MgLu<sub>2</sub>O<sub>4</sub> in #64, on the lattice of MgLa2O4 | HSE | computed E<sub>gap</sub>: 4.4 eV
Zr<sub>2</sub>Nb<sub>2</sub>CO<sub>3</sub> in #65 | vdW-DF3-opt2 | computed E<sub>gap</sub>: 0.0 eV
ScMnNi<sub>4</sub> in #216 | LDA (VWN) | computed E<sub>gap</sub>: 0.0 eV
SnGe5C2 in Cmm2 | rVV10 | computed E<sub>gap</sub>: 0.0 eV
La<sub>6</sub>BiAsO<sub>12</sub> in #148 | HSE | computed E<sub>gap</sub>: 3.4 eV
AgCuAl4 in P4/mcc | HSE | computed E<sub>gap</sub>: 0.0 eV
Zn<sub>4</sub>SeS<sub>2</sub>Te in #82, +1% biaxial strain in the (100) plane | GGA-PBEsol | computed E<sub>gap</sub>: 1.4 eV
1T-HfS<sub>2</sub> in #164, -0.75% uniaxial strain along [11-20] | r2SCANh | computed E<sub>gap</sub>: 1.9 eV [measured: unstrained HfS2 (1T octahedral layered, P-3m1): band gap = 1.96 eV]
TiPd<sub>2</sub> in #139, +3% uniaxial strain along [100] | LAK | computed E<sub>gap</sub>: 0.0 eV
InTe in #166, -0.8% biaxial strain in the (0001) plane | rev-vdW-DF2 | computed E<sub>gap</sub>: 0.2 eV [measured: unstrained InTe (I4/mcm): band gap = 0.22 eV (polycrystal, optical absorption)]
PdPtNi2Te8 in C2/m | HSE06+D3(BJ) | computed E<sub>gap</sub>: 0.0 eV
ScAl2Ga2N5 in R3m | MN12-SX | computed E<sub>gap</sub>: 3.7 eV
NaMoAl<sub>2</sub>F<sub>6</sub> in #225 | GW (G₀W₀@HSE06) | computed E<sub>gap</sub>: 3.4 eV
Ba2CoGa in R3m, +1% uniaxial strain along [11-20], other dimensions held | r²SCAN | computed E<sub>gap</sub>: 0.0 eV
Sr4Ir4AlGaSi2 in I4mm | DFT-LDA | computed E<sub>gap</sub>: 0.0 eV
Cs<sub>3</sub>K<sub>2</sub>AuSb<sub>2</sub> in #166, +2.4% biaxial strain in the (0001) plane | HSE | computed E<sub>gap</sub>: 1.5 eV
HfTiCu in I4mm | MS2 | computed E<sub>gap</sub>: 0.0 eV
Rb2ZnSnTe4 in I-42m | GGA-PBEsol | computed E<sub>gap</sub>: 0.6 eV
BaScPdCd in R3m | GGA-PBEsol | computed E<sub>gap</sub>: 0.0 eV
CdHg<sub>3</sub>Se<sub>2</sub>Te<sub>2</sub> in #35, on the lattice of MgHg3Se2Te2 | r²SCAN (remark: doubtful) | computed E<sub>gap</sub>: 0.0 eV
La<sub>4</sub>SeO in #8 | DFT-LDA | computed E<sub>gap</sub>: 0.0 eV
Ag<sub>4</sub>Al in #87 | HISS | computed E<sub>gap</sub>: 0.0 eV
MnRu<sub>2</sub>Sb in #166 | r²SCAN | computed E<sub>gap</sub>: 0.0 eV
GaNbO4 in I-4, +2% uniaxial strain along [110], other dimensions held | r²SCAN | computed E<sub>gap</sub>: 5.5 eV